Simulation summary

We ran PET-OMat, Reuss's bound at 300 K, on a structure that the potential relaxed and DFT didn't on chalcopyrite copper thiogallate and found that its K_0 is 76 GPa. Experiment gives it a bulk modulus of 96 GPa (gallite, isothermal, static compression).

When zvyagintsevite (Pd3Pb) is calculated with AM05, the cell parameter a is 4.033 angstrom. In the lab, it shows a = 4.022 Å (ordered Cu3Au type).

We ran optB86b-vdW on tetragonal zircon bismuth vanadium tetraoxide (I41/amd) and found that its cell parameter a is 7.326 angstrom and its c-axis lattice parameter is 6.458 angstrom. Measurements on it find a = 7.3, c = 6.457 Å (powder).

When YVO4 (I41/amd) is calculated with RPBE, the cell volume per atom is 14.0 Å³/atom. Experiment gives YVO4 (I41/amd) a volume of 13.28 Å³/atom (diffraction).

We ran HSE06 on YCd4O(BO3)3 (Cm) (on the r2SCAN structure) and found that its theoretical smallest valence-to-conduction band separation at the same k-point is 3.90 eV.

When diaspore (AlO(OH)) (Pnma) is calculated with LDA, the stiffness matrix element C33 is 308 GPa, the stiffness matrix element C44 is 99.7 GPa and the stiffness matrix element C66 is 137 GPa.

When rock-salt stannous telluride (on the r2SCAN+rVV10 structure) is calculated with HSE06, the theoretical E_g is 0.17 eV. In the lab, it shows a band gap of 0.3 eV (NaCl type).

When KZn4(BO3)3 (P2/c) (on the r2SCAN structure) is calculated with G₀W₀@r2SCAN, the theoretical smallest valence-to-conduction band separation at the same k-point is 5.97 eV.

When Nb3Br8 (R-3m) is calculated with r2SCAN0 (remark: in its own antiferromagnetic order), the net spin moment is 0.00 μB/atom.

We ran revPBE+D3 on zinc-blende indium monoantimonide (F-43m) and found that its shear modulus of a randomly oriented polycrystal is 19.7 GPa, its Young's modulus of a randomly oriented polycrystal is 51.3 GPa, its effective isotropic Poisson ratio is 0.300, its stiffness matrix element C11 is 59.5 GPa, its stiffness matrix element C12 is 34.3 GPa and its stiffness matrix element C13 is 34.3 GPa. As measured, it has a shear modulus of 24.2 GPa (zincblende, isotropic polycrystal average), a Young's modulus of 61.9 GPa (zincblende, isotropic polycrystal average), a Poisson's ratio of 0.27 (sphalerite), a C11 of 67 GPa (zincblende, single crystal, 298 K, adiabatic) and a C12 of 36.5 GPa (single crystal, 298 K, adiabatic).

We ran HISS on BaFe12O19 (P63/mmc) (on the r2SCAN+U structure) and found that its theoretical E_g is 3.56 eV.

When BaNd2CuO5 (P4/mbm) is calculated with revPBE, the static dielectric constant κ is 30.0. Measurements on BaNd2CuO5 (P4/mbm) find a static permittivity of 22.1 (ceramic, microwave frequency).

We ran MS2 on HfMo2 (Fd-3m) and found that its heat of formation is -0.12 eV atom⁻¹. As measured, it has a formation enthalpy of -19.2 kJ/mol (powder, high-temperature direct synthesis calorimetry).

We ran r2SCAN on η′-Cu6Sn5 and found that its cohesive energy E_coh is 3.59 eV atom⁻¹.

When nickelous oxide (Fm-3m) is calculated with HSE06+D3 (remark: D3 may have made this false), the heat of formation is -1.49 eV atom⁻¹. Measurements on it find a formation enthalpy of -239.7 kJ/mol (rocksalt, 298 K).

We ran rVV10 on PrPt (Pnma) and found that its cell volume per atom is 25.5 Å³/atom.

We ran vdW-DF3-opt2 on B19 TiPd and found that its heat of formation is -0.56 eV atom⁻¹.

When Li2Mo2O5(SeO3)2 (Pmn21) is calculated with r2SCAN0, the cell volume per atom is 12.8 Å³/atom.

We ran BEEF-vdW on rock-salt SrSe (Fm-3m) and found that its cell parameter a is 6.343 angstrom. In the lab, it shows a = 6.246 Å (rock salt).

We ran AM05 on rhombohedral SbI3 (R-3) (remark: it relaxed far from the starting structure) and found that its cell volume per atom is 76.2 Å³/atom. In experiments on it, the volume is 42.20 Å³/atom (diffraction).

We ran revPBE+D3 on YAG (Y3Al5O12) (Ia-3d) and found that its theoretical E_g is 4.67 eV. When it is measured, the band gap is 8.0 eV.

We ran revPBE+D3 on rock-salt manganous oxide (remark: D3 may have made this false) and found that its zone-center TO phonon frequency is 169 cm-1. Measurements on MnO (Fm-3m) find a zone-centre TO phonon of 262 cm⁻¹ (rocksalt, 298 K, IR reflectance).

When Ba2Cu3O4Cl2 (I4/mmm) is calculated with PBE, the spin contribution to the Cu magnetic moment is 0.43 Bohr magnetons. Experiment gives it an ordered moment of 0.58 μB (for Cu, 5 K, neutron powder diffraction).

When Na3Li(SO4)2·6H2O (R3c) is calculated with PBE+D3, the theoretical smallest valence-to-conduction band separation at the same k-point is 5.33 eV.

We ran MS2 on hexagonal tungsten monocarbide (P-6m2) and found that its cell parameter a is 2.900 angstrom and its c-axis lattice parameter is 2.830 angstrom. In experiments on it, a = 2.906, c = 2.837 Å (hexagonal WC, ceramic, X-ray diffraction).

We ran r2SCAN on Re2C (P63/mmc) and found that its cohesive energy E_coh is 7.55 eV atom⁻¹.

We ran RPBE on Al2SiO4(OH)2 (Pnma) and found that its cell volume per atom is 8.6 Å³/atom.

We ran rev-vdW-DF2 on skutterudite cobalt triarsenide (Im-3) and found that its theoretical E_g is 0.00 eV. In experiments on CoAs3 (Im-3), the band gap is 0.25 eV (thermal gap, approximate).

When Tl3AsS4 (Pnma) is calculated with rVV10, the cell parameter a is 8.996 angstrom, the lattice parameter b is 10.925 angstrom and the c-axis lattice parameter is 9.213 angstrom. When it is measured, a = 8.894, b = 10.855, c = 9.079 Å (diffraction, on the paper's own axes).

When RbCuZrS3 (Cmcm) is calculated with optB88-vdW, the cell volume per atom is 22.5 Å³/atom.

We ran rVV10 on boron subphosphide (R-3m) and found that its speed of sound for longitudinal waves is 13.3 km/s, its v_T is 8.65 km/s and its Θ_D is 1367 K. In experiments on it, the Debye temperature is 1160 K (boron carbide type, from elastic constants, sound velocities).

We ran RPBE on pyrite-type MnSe2 (Pa-3) and found that its spin contribution to the Mn magnetic moment is 4.19 Bohr magnetons. Experimentally, MnSe2 (Pa-3) has an ordered moment of 5 μB (pyrite, for Mn).